DFT results

Task: estimate the r2SCAN result for ordered In₀.₂Al₀.₈As₀.₈Sb₀.₂ [R3m].
Answer: volume 25.2 Å³/atom

Q: What does LDA give for LaSeO₃Cl [P2₁/m]?
A: The volume is 22.5 Å³/atom.

Task: estimate the r2SCAN result for cubic ZnTe (P = 2 GPa).
Answer: volume 27.5 Å³/atom
Experimentally, ZnTe (F-43m) at ambient pressure has a volume of 28.08 Å³/atom (diffraction).

Task: estimate the HISS result for Sc6InN7 [Immm].
Answer: volume 11.4 Å³/atom

Q: What does PBEsol give for CsBaCO₃F [P-6m2]?
A: The volume is 19.3 Å³/atom.

Q: What does LDA give for K₂HgSiSe₄ [I-42m] (ε_[001] = +1.2%, uniaxial)?
A: The volume is 25.2 Å³/atom.

Q: What does GFN1-xTB (tight binding) give for Al4InP4Sb [I-4]?
A: The volume is 22.7 Å³/atom.

Task: estimate the vdW-DF result for HfTiSnPtSe8 [P2/m].
Answer: volume 26.6 Å³/atom

Task: estimate the HISS result for intermetallic MnRh₂Al₃ [P4/mmm] (under biaxial strain of -1.5% in the (001) plane).
Answer: volume 13.6 Å³/atom

Task: estimate the PET-OMat-S (machine-learned potential) result for Y3LiNiCuAl3 [P-6].
Answer: volume 19.5 Å³/atom

Q: What does optB88-vdW give for intermetallic Au₂Cd₃ [R-3m]?
A: The volume is 20.2 Å³/atom.

Task: estimate the GFN1-xTB (tight binding) result for β-Sn [I4₁/amd] (under biaxial strain of +2.4% in the (100) plane) (remark: doubtful).
Answer: volume 21.9 Å³/atom
As measured, unstrained Sn (I41/amd) has a volume of 27.06 Å³/atom (298 K, diffraction).

Task: estimate the SCAN result for body-centered cubic Ta.
Answer: volume 17.5 Å³/atom
In the lab, it shows a volume of 18.06 Å³/atom (diffraction).

Q: What does r2SCAN give for ordered Cd₀.₇₅Zn₀.₂₅S₀.₇₅Te₀.₂₅ [Pm] (under biaxial strain of -0.5% in the (010) plane)?
A: The volume is 26.0 Å³/atom.

Task: estimate the PET-OMat-S (machine-learned potential) result for CaMg₃Se₄ (calcium magnesium selenide) [Cm] (P = 3 GPa).
Answer: volume 25.3 Å³/atom

Q: What does MS1 give for SrSc₂O₄ (strontium scandium oxide) [Fd-3m]?
A: The volume is 14.5 Å³/atom.

Q: What does PBEsol give for Ba₃SnS₄ (barium tin sulfide) [Pmm2] (P = 6 GPa)?
A: The volume is 25.8 Å³/atom.

Q: What does MACE-MPA-0 (machine-learned potential) give for Ca2LaTaO6 [R-3] (-0.8% biaxial strain in the (0001) plane)?
A: The volume is 14.7 Å³/atom.

Q: What does SevenNet-l3i5 (machine-learned potential) give for CdMg₂STe₂ [C222]?
A: The volume is 27.5 Å³/atom.

Q: What does PET-OMat-S (machine-learned potential) give for Ti2TaC3 [Immm]?
A: The volume is 10.6 Å³/atom.

Q: What does LDA give for Ba₂H₃I [P-3m1]?
A: The volume is 21.8 Å³/atom.

Q: What does revTPSS give for CaMgS₂ (calcium magnesium sulfide) [Cmcm]?
A: The volume is 22.4 Å³/atom.

Q: What does HSE06 give for YPd₅Ge (yttrium palladium germanide) [P4/mmm]?
A: The volume is 16.8 Å³/atom.

Q: What does PBEsol give for CsCl-type RuSi [Pm-3m] (ε_[111] = -2.4%, uniaxial)?
A: The volume is 12.2 Å³/atom.

Task: estimate the optB86b-vdW result for MgTaN₂ (magnesium tantalum nitride) [I4₁/amd].
Answer: volume 10.2 Å³/atom

Q: What does PBEsol give for ordered BaSn₀.₅Ge₀.₅O₃ [P2₁]?
A: The volume is 17.4 Å³/atom.

Q: What does WC give for zincblende MgTe?
A: The volume is 34.0 Å³/atom.
As measured, MgTe (P63mc) has a volume of 33.00 Å³/atom (diffraction).

Q: What does r2SCAN give for ordered BaScAgTe₂.₅Se₀.₅ [Amm2]?
A: The volume is 30.0 Å³/atom.

Task: estimate the Stillinger-Weber (force field) result for ordered CdS₀.₅Se₀.₂₅Te₀.₂₅ [R3m].
Answer: volume 27.6 Å³/atom

Q: What does MACE-MPA-0 (machine-learned potential) give for GeSe₂ [Fdd2]?
A: The volume is 28.8 Å³/atom.

Q: What does vdW-DF3-opt2 give for Hg2Zn4S3Se3 [P3m1]?
A: The volume is 23.3 Å³/atom.

Q: What does r2SCAN give for LaBiO₂Te [I4mm]?
A: The volume is 21.3 Å³/atom.